DFT results

r2SCAN gives NaEuGa4 (P-6m2) a V_zz(Na) of 0.11 ×10²¹ V/m², a η of the EFG at Na of 0.03, a Na quadrupolar coupling magnitude of 0.267 MHz, a highest ν_NQR(Na) of 0.134 MHz, a V_zz(Eu) of 4.46 ×10²¹ V/m² and a η of the EFG at Eu of 0.04.

r2SCAN predicts that Ba3MgTe2O9 (P-3m1, trigonal) (remark: metallic, and in good metals electrons carry most of the heat) has a K/G of 1.71, a v_l of 5.83 km/s, a shear-wave speed c_s of 3.34 km/s, a mean acoustic wave velocity of 3.71 km/s, a θ_D of 455 K and a glass limit of κ_lat of 1.2 W m-1 K-1.

r2SCAN gives Er2Ni12As7 (P-6) a reflectance at 450 nm of 41 %, a reflectance at 550 nm of 47 %, a reflectance at 633 nm of 50 % and a reflectance at 650 nm of 50 %.

r2SCAN predicts that Mg2In3TiS8 (R-3m, rhombohedral) has an enthalpy of formation of -1.16 eV atom⁻¹.

r2SCAN gives CaRu2GeAs (I4mm) a ħω_p (intraband, unscreened) of 3.72 eV, a smallest principal value of unscreened ħω_p of 3.51 eV, a lowest volume plasmon energy E_p of 17.38 eV, a solar absorptance α_s (opaque) of 54 %, a luminous transmittance of a 10 nm thick film of 31 % and a hyperbolic bandwidth of 0.00 eV.

r2SCAN gives LiTl2Pu3O12 (R-3m, rhombohedral) an atomic volume of 16.5 Å3/atom.

r2SCAN predicts that La5Sn3N (C2/m, monoclinic) has a Sn 5p orbital occupancy per atom of 3.0, an E_F-referenced center of mass of the occupied Sn 5p partial DOS of -1.28 eV, a N 2p orbital occupancy per atom of 4.0 and an E_F-referenced center of mass of the occupied N 2p partial DOS of -2.66 eV.

In the lab, KGaAs2O7 (P-1) shows a volume of 13.77 Å³/atom (293 K, diffraction). r2SCAN predicts that KGaAs2O7 (P-1) has an atomic volume of 13.9 Å3/atom.

r2SCAN gives MgTi2Se4 (C2/m, monoclinic) a bare plasma frequency ω_pl of 0.95 eV, a v_F,rms of 1.68 ×10⁵ m/s, a bulk resistivity × electron mean free path of 107 ×10⁻¹⁶ Ω m², a min. plasma freq. of 0.68 eV, a maximum plasma energy ħω_p of 1.20 eV and an electrical resistivity times electron mean free path (ρ·λ) for transport along the best axis of 76.6 ×10⁻¹⁶ Ω m².

r2SCAN gives La2In8Sn (P4/mmm, tetragonal) a mean Bader charge on lanthanum atoms of 1.23 e, a mean Bader charge on indium atoms of -0.28 e and a mean Bader charge on tin atoms of -0.23 e.

r2SCAN gives GdCo5 (P6/mmm, hexagonal) a NN Co–Co separation of 2.42 Å and a first-neighbor distance r(Gd–Co) of 2.86 Å.

r2SCAN predicts that Sc2RhSi2 (C2/m, monoclinic) has an atomic volume of 17.0 Å3/atom.

r2SCAN predicts that Zr5Ni2Ir (I4/mcm, tetragonal) has an ε_1 at 633 nm of -2.4 and an imaginary part of the dielectric function at 633 nm of 23.

r2SCAN gives Y6PdS4 (Cmcm) a stiffness matrix element C44 of 38.8 GPa, a stiffness matrix element C55 of 44.1 GPa and a stiffness matrix element C66 of 65.9 GPa.

r2SCAN+rVV10 predicts that the 121Sb Mössbauer spectrum of Hf2SbTe2 (P21/m, monoclinic) has a Sb IS vs. InSb of 1.10 mm/s, a Mössbauer quadrupole coupling of antimony of 2.90 mm/s, a V_zz(Sb) of -6.61 ×10²¹ V/m² and a η of the EFG at Sb of 0.19.

r2SCAN predicts that Yb5Ru2O12 (C2/m) has an absolute local spin moment on Yb including SOC of 0.83 Bohr magnetons, an absolute local spin moment on Ru including SOC of 1.31 Bohr magnetons and a total spin mag. moment incl. SO coupling of 0.40 μB per formula unit.